Crystal; Space group; Case; experiment; Functional; Remark; Result
ordered Mg₀.₅Zn₀.₅O; P4̄m2; -; -; PET-OMat-S (machine-learned potential); -; V/N 12.3 Å³ per atom
Pb2ZrSnO6; I4mm; -; -; SevenNet-l3i5 (machine-learned potential); -; formation energy -1.91 eV/atom
yttrium scandium gallium nitride YSc₄GaN₆; Cmmm; (010) in-plane biaxial strain of +0.8%; -; DFT (PBEsol); -; V/N 11.6 Å³ per atom
InSb₃Se₃Te₃; R3m; -; -; rev-vdW-DF2; -; V/N 30.2 Å³ per atom
TaSnS₂Se₂; P3m1; (0001) in-plane biaxial strain of -1.6%; -; PBE+D3(BJ); -; V/N 21.4 Å³ per atom
CaFCl; P6₃/mmc; -; -; PBE+D3; -; hole effective mass (harmonic mean over directions) 1.391 m0
WMoSSe3; Cm; +5.4% shear strain between [010] and [100]; -; PBE+D3(BJ); -; "avg. NN distance rNN 2.463 Å; shortest Se nearest-neighbour distance 2.519 Å; first-shell Se bond distance (max.) 2.539 Å"
10H-ZnS; -; initial space group P63mc, form 1; ZnS (phase not stated): band gap 3.68 eV (300 K); RPBE; -; calculated energy band gap 2.21 eV
In₃GaSe₃S; -; sheet, isotropic in-plane strain of -2.4%; -; DFT (LDA); doubtful; valence band maximum below the vacuum level 5.93 eV
antiperovskite ZnCNi₃; -; (001) in-plane biaxial strain of +1%; -; LDA (VWN); -; calculated energy band gap 0.00 eV
barium strontium chloride BaSr₂Cl₆; P6̄; biaxially strained by -4.5% in the (0001) plane, cell otherwise fixed; -; HSE06@PBE; -; calculated minimum direct band gap 6.037 eV
BaMgSeTe; R3m; -; -; SevenNet-l3i5+D3(BJ) (machine-learned potential); -; V/N 29.7 Å³ per atom
Mg3CdN2I2; Cmm2; +1.6% uniaxial strain along [010]; -; PET-OMat-S (machine-learned potential); -; "E_strained − E_unstrained 1.775 meV/atom; longitudinal stress in uniaxial tension (+) or compression (−) 1.546 GPa"
intermetallic CoFe; Cmmm; -; CoFe (CsCl type (B2), Pm-3m): saturation moment per atom 2.35 μB (atomically ordered); DFT (PBE); -; total magnetic moment per atom 2.14 Bohr magnetons per atom
rock-salt TiC; -; -; volume 10.13 Å³/atom (diffraction); DFT (PBE); -; V/N 10.2 Å³ per atom
fcc Ti; -; -; Ti (P63/mmc): shear modulus 45 GPa (polycrystal, 298 K, commercial purity, grade 1, typical, torsion), Young's modulus 110 GPa (approximate), Poisson's ratio 0.35 (298 K); SevenNet-l3i5 (machine-learned potential); -; "shear modulus (VRH average) 8.15 GPa; polycrystalline Young's modulus (Hill) 23.85 GPa; elastic tensor component C11 114.4 GPa; elastic tensor component C12 108.9 GPa; elastic tensor component C44 16.14 GPa; νH 0.464"
4H-SiC; -; initial space group P63mc, form 2; SiC (3C, F-43m): smallest direct gap 5.8 eV (X5v-X1c critical point transition, assigned with band calculation, reflectivity); GFN1-xTB (tight binding); -; calculated minimum direct band gap 3.118 eV
barium zirconium tin oxide Ba₂ZrSnO₆; P4/mmm; (110) in-plane biaxial strain of +2.4%; -; rigid-ion Morse (force field); -; V/N 14.9 Å³ per atom
SnZn5S6; P3m1; -; -; HSE06+D3(BJ); -; calculated minimum direct band gap 1.350 eV
intermetallic TaAl; P4/mmm; -; -; DFT (PBEsol); -; "mean Fermi velocity ⟨vF⟩ 5.453 10⁵ m/s; elastic tensor component C11 367.8 GPa; elastic tensor component C12 36.95 GPa; elastic tensor component C13 115.7 GPa; elastic tensor component C33 236.8 GPa; elastic tensor component C44 114.6 GPa"
intermetallic RuFe; Cm; (001) in-plane biaxial strain of -1%; -; DFT (PBEsol); doubtful; V/N 11.6 Å³ per atom
intermetallic Fe₇Co; Im3̄m; (001) in-plane biaxial strain of -1.2%; -; PET-OMat-S (machine-learned potential); -; V/N 11.3 Å³ per atom
RbAsF₆; R3̄; lattice fixed to that of KAsF₆; -; GW (G0W0 from PBE); -; calculated energy band gap 9.81 eV
Sb2OS2; P4/nmm; -; Sb2OS2 (P-1): volume 21.36 Å³/atom (diffraction); PBE+D3(BJ); -; V/N 19.6 Å³ per atom